First-principles data

We ran MS1 on a (11-20) slab of rhombohedral Sc2AsS (R-3m, No. 166) (9.3 Å film) and found that its calculated energy band gap is 0.00 eV.

We ran r2SCAN meta-GGA on Pt2Ni (I41/amd) and found that its calculated energy band gap is 0.00 eV.

We ran MGGAC on a (100) slab of tetragonal LaIrAl3 (I4mm, No. 107) (10.7 Å film) and found that its calculated energy band gap is 0.00 eV.

We ran HSEsol on a (100) slab of monoclinic MnNi4Ge (C2/m, No. 12) (15.0 Å film) and found that its calculated energy band gap is 0.00 eV.

We ran HISS on a (110) slab of tetragonal Y2IrIn (P4/mmm, No. 123) (9.7 Å film) and found that its calculated energy band gap is 0.00 eV.

We ran rVV10 on a sheet of InSnSe3 (P-31m) (1 layer) and found that its calculated energy band gap is 0.72 eV.

In experiments on Mn3B4 (Immm), the band gap is 0 eV (metallic, no gap). We ran HISS on monoclinic Mn3B4 (C2/m, No. 12) and found that its calculated energy band gap is 0.00 eV.

When a (100) slab of tetragonal HfCu4Zn4 (I4/mmm, No. 139) (12.6 Å film) is calculated with HSE06 hybrid DFT, the calculated energy band gap is 0.00 eV.

When a thin (101)-oriented layer of RuIrCu (about 10 Å thick, with Ni for the outermost Cu) is calculated with HISS, the calculated energy band gap is 0.00 eV.

Measurements on bulk YRuO3 (Pnma) find a band gap of 0.07 eV (temperature dependence of resistivity). When the (001) surface of YRuO3 (Pnma) (10.2 Å film) is calculated with PBEsol+DMFT, the calculated energy band gap is 0.00 eV.

We ran HSE06 hybrid DFT on K2Sc2TeSeS2 (Cm) and found that its calculated energy band gap is 1.85 eV.

We ran HSE06+D3(BJ) on monoclinic Sn2GeSSe5 (Cm, No. 8) and found that its calculated energy band gap is 1.14 eV.

We ran HISS on orthorhombic Ag2SeO4 (Fddd, No. 70) and found that its calculated energy band gap is 3.31 eV.

When monoclinic Au4AgSn (C2/m, No. 12) is calculated with mBEEF, the calculated energy band gap is 0.00 eV.

When tetragonal Zr2Ni2Sb (P4/mbm, No. 127) is calculated with GGA-PBEsol, the calculated energy band gap is 0.00 eV.

When a (100) slab of tetragonal Cs2PdH4 (P42/mnm, No. 136) (15.3 Å film) is calculated with HSE06 hybrid DFT, the calculated energy band gap is 3.97 eV.

We ran SG4 on the (11-20) surface of Rb2NaRhCl6 (P-3m1) (10.4 Å film) and found that its calculated energy band gap is 1.47 eV.

When a (010) slab of orthorhombic NaO (Immm, No. 71) (4.8 Å film) is calculated with HSE06 hybrid DFT, the calculated energy band gap is 3.01 eV.

We ran optPBE-vdW on a (010) slab of monoclinic HfNb2MoC4 (C2/m, No. 12) (7.9 Å film) and found that its calculated energy band gap is 0.00 eV.

When a (110) slab of orthorhombic InGaNAs (Pmc21, No. 26) (16.4 Å film) is calculated with GGA-PBEsol, the calculated energy band gap is 0.31 eV.

When a (100) slab of orthorhombic Y5SbBi4 (Immm, No. 71) (8.8 Å film) is calculated with HSE06 hybrid DFT, the calculated energy band gap is 0.00 eV.

When TaWSiC3 (Cm) is calculated with HSE06 hybrid DFT, the calculated energy band gap is 0.00 eV.

When the (110) surface of GaBi2 (I4/mmm) (13.2 Å film) is calculated with HSE06 hybrid DFT, the calculated energy band gap is 0.00 eV.

When trigonal CoAgAl2 (P-3m1, No. 164) is calculated with HSE06 hybrid DFT, the calculated energy band gap is 0.00 eV.